Simulation summary

## LaScPt2Zn in I-4m2
SevenNet-0 (machine-learned potential) results
volume per atom: 21.0 Å³/atom

## TiNbNi8Ga2 in P-1, no. 2
PET-OMat-S (machine-learned potential) results
volume per atom: 12.3 Å³/atom

## ZrNbCSi in P-3m1, no. 164
SG4 results
volume per atom: 14.6 Å³/atom

## RbCaH2F in P4/mmm
r²SCAN results
volume per atom: 18.0 Å³/atom

## ordered Cd0.25Zn0.75Se in P-4m2, no. 115, -0.75% biaxial strain in the (110) plane
CHGNet 0.3.0 (machine-learned potential) results
volume per atom: 25.0 Å³/atom

## Al3InN2PAs in Cm, no. 8
r²SCAN results
volume per atom: 16.6 Å³/atom

## hexagonal Fe3Sn, +0.5% uniaxial strain along [1-100]
HSE12 results
volume per atom: 15.0 Å³/atom
experimental value: unstrained Fe3Sn (P63/mmc): volume 13.98 Å³/atom (diffraction)

## Ta2AgCu in P4mm, no. 99
PET-MAD-S 1.6 (machine-learned potential) results
volume per atom: 16.4 Å³/atom

## rubidium hydride (RbH) in P63/mmc, no. 194
PBEsol results
volume per atom: 25.5 Å³/atom
experimental value: RbH (Fm-3m): volume 27.35 Å³/atom (298 K, diffraction)

## In2Ga2PSbAsN in Pm, no. 6
PET-OMat-S (machine-learned potential) results
volume per atom: 23.5 Å³/atom

## BeZnCd2SeTe3 in Amm2, no. 38
PBEsol results
volume per atom: 27.8 Å³/atom

## Y2Pt3RhAl2 in P3m1, no. 156
r2SCAN+rVV10 results
volume per atom: 18.2 Å³/atom

## Ga2AlBN4 in P-42m, no. 111, +0.75% biaxial strain in the (001) plane
PBEsol results
volume per atom: 9.6 Å³/atom

## Ag2HgSiS2Te2 in Fmm2, no. 42
SOGGA results
volume per atom: 25.7 Å³/atom

## zinc tin trioxide (ZnSnO3) in C2/m, no. 12
rigid-ion Morse (force field) results
volume per atom: 12.1 Å³/atom

## TaNb2Au6In3 in Cmmm, no. 65
HSE06 results
volume per atom: 18.4 Å³/atom

## Sc5Al2N7 in R-3m, +1% biaxial strain in the (0001) plane
PET-OMAD-S (machine-learned potential) results
volume per atom: 10.5 Å³/atom

## Hg2PbGeP4 in I-4
PET-OMat-S (machine-learned potential) results
volume per atom: 25.5 Å³/atom

## YRu2GeSi in I4mm, +2% biaxial strain in the (001) plane
HSE12+SOC results
volume per atom: 17.3 Å³/atom

## CaBi2O6 in P-31m, no. 162
PET-OMat-S (machine-learned potential) results
volume per atom: 15.5 Å³/atom

## tricalcium dinitride (Ca3N2) in P-3m1, no. 164, +2.4% biaxial strain in the (10-10) plane
AM05 results
volume per atom: 17.4 Å³/atom

## HfTi3P4 in Pm-3m
HSE06 results
volume per atom: 16.0 Å³/atom

## InAlTe3 in P21/m, no. 11
PBEsol results
volume per atom: 34.3 Å³/atom

## tripotassium phosphide (K3P) in P63/mmc, no. 194
vdW-DF-cx results
volume per atom: 34.7 Å³/atom

## LaSbAs in P-6m2
AM05 results
volume per atom: 26.6 Å³/atom

## MgZn3S2Se2 in R3m, no. 160
MACE-MPA-0+D3(BJ) (machine-learned potential) results
volume per atom: 21.9 Å³/atom

## titanium(IV) oxide (TiO2) in P21/c, no. 14
rigid-ion Morse (force field) results
volume per atom: 23.3 Å³/atom
experimental value: TiO2 (P42/mnm): volume 10.39 Å³/atom (diffraction)

## rock-salt gallium mononitride in Fm-3m, no. 225
LDA results
volume per atom: 9.3 Å³/atom
experimental value: GaN (P63mc): volume 11.52 Å³/atom (diffraction)

## TiNi2 in Fd-3m, no. 227, -0.8% uniaxial strain along [001]
r²SCAN results
volume per atom: 12.2 Å³/atom

## ordered Rb0.75K0.25I in Cmmm, no. 65
LDA results
volume per atom: 42.7 Å³/atom

## GaAl2As2Bi in Cm, no. 8
SCAN results
volume per atom: 25.5 Å³/atom

## CaAuLi in Imm2, at 1.5 GPa
PBEsol results
volume per atom: 20.6 Å³/atom